Computed values

monoclinic barium bismuthate (C2/m), +1.5% (001) biaxial strain by PET-OMAD-S (machine-learned potential) -> V/N 17 Å3/atom; vs measured: unstrained BaBiO3 (C2/m): volume 16.35 Å³/atom (diffraction)
MoTaSi₂C₄ (P3m1) by mBEEF -> average DOS within approximately ±0.2 eV of the Fermi level 0.390 states/eV per atom